DFT results

According to HSE06, a (1 0 0)-oriented TiVAs surface (P4/nmm, no. 129) (8.9 Å film) has an E_vac − EF of 3.9 eV.
According to r²SCAN, Y2CoIr2Rh (C2/m, no. 12) has a longitudinal wave speed cL in a polycrystal of 4.877 km s⁻¹, a polycrystalline transverse sound velocity of 2.477 km s⁻¹ and an elastic Debye temperature θD of 321.7 K.
According to MACE-MPA-0 (machine-learned potential), RuNiSi (Pnma, no. 62) has a frequency of the lowest Γ-point optical mode (negative values denote imaginary frequencies) of 120.3 cm^-1.
At the PBEsol level, CuGeP2 (I-42d, no. 122) shows an electronic DOS in a window of about ±0.2 eV centered on the Fermi energy of 0.483 states/eV per atom, an isotropic shear modulus μ (Hill approximation) of 19.29 GPa, a Young's modulus E in the Hill approximation of 54.16 GPa, an elastic stiffness constant C11 of 103.7 GPa, an elastic stiffness constant C12 of 96.45 GPa and an elastic stiffness constant C13 of 79.49 GPa.
At the MACE-MPA-0 (machine-learned potential) level, MgZn2HgSTe3 (Pm, no. 6) shows a volume per atom of 30 Å3/atom.
At the SOGGA level, a neutral Sn_Ge center (site 4 of 5) in SnGe7Se7Te (Pmm2, no. 25) (32-atom cell, from the pure elements) (remark: doubtful: it includes the strain energy of another functional's geometry) shows an E_f of -0.3 eV.
At the r²SCAN level, a (1 0 0)-oriented ScAl2Si surface (I-4m2, no. 119) (7.7 Å film) shows an electronic DOS in a window of about ±0.2 eV centered on the Fermi energy of 0.491 states/eV per atom.
According to r²SCAN, a neutral Al vacancy (next to 8 Al and 4 Ti) in TiMoAl4 (I-4m2) (48-atom cell) has an electronic DOS in a window of about ±0.4 eV centered on the Fermi energy of 0.576 states/eV per atom.
According to PBE0, a Te_Sb center in CsSnSb (P3m1, no. 156) (1 in 9) has a maximum local spin moment of 0.112 Bohr magnetons.
According to LDA, a (11-20)-oriented AlBNP surface (P3m1, no. 156) (4.7 Å film) has an ionization energy of 5.5 eV.
At the PBEsol level, a Sr_Ca center (20-fold site) in Ca3PtNi8 (R-3m, no. 166) (1 in 9) (remark: doubtful: it relaxed to a cell whose proportions differ from the given one's by over 8%) shows an energy of substitution of 0.5 eV.
According to SG4, a neutral V_S center (6-fold site) in a sheet of CaBi2S4 (28-atom cell, from the pure elements) has an E_f of 2.8 eV.
At the HSE06 level, Ca6Sn2NF (Fm-3m) shows a formation energy per atom of -1.3 eV/atom.
According to LDA, a (10-10)-oriented Ni3Cu2Ga surface (P-3m1, no. 164) (10.3 Å film) has an electronic DOS in a window of about ±0.2 eV centered on the Fermi energy of 0.520 states/eV per atom.
According to PBEsol, a (0 0 1)-oriented orthorhombic perovskite ScVO3 surface (5.0 Å film) has a surface energy γ of 1.6 J m⁻².
At the PBEsol level, a film, in (101) orientation, of W2Cr (about 12 Å thick ({310} on the underlying cubic axes), with Mn for the outermost W) (remark: doubtful) shows an E_vac − EF of 4.3 eV.
According to r²SCAN, a (0 1 0)-oriented LiO surface (Pnma, no. 62) (9.8 Å film) has a surface energy γ of 0.8 J m⁻².
According to HSE06, CsFe2SbP (Cmcm) (remark: doubtful: it includes the strain energy of another functional's geometry) has a formation energy per atom of 0.0 eV/atom.
According to PBEsol, Pb substituting for Sn in SnGe4SSe4 (R3m) (1 in 4) has an energy of substitution of -0.1 eV.
According to PET-MAD-S 1.6 (machine-learned potential), a neutral V_B center in Y3Ir7B2 (C2/m, no. 12) (36-atom cell, from the pure elements) has an E_f of 1.9 eV.
At the rev-vdW-DF2 level, a nanosheet of orthorhombic GeS (Pnma, no. 62) (2 layers) shows an ionization energy of 5.1 eV. In experiments on GeS (orthorhombic (GeS-type, Pnma)), the ionisation energy is 5.7 eV (photoemission).
According to HSE06, a neutral V_Ge center (site 7 of 8) in Ge8SiC (Imm2, no. 44) (50-atom cell) has an electronic DOS in a window of about ±0.4 eV centered on the Fermi energy of 0.052 states/eV per atom.
According to r²SCAN, Mg2Au3Ag2Hg2 (Cm) has a volume per atom of 18 Å3/atom.
At the vdW-DF-cx level, ZnN6 (P1, no. 1) shows a computed largest gap near EF of 3.604 eV and a computed HOMO-LUMO gap of 3.604 eV.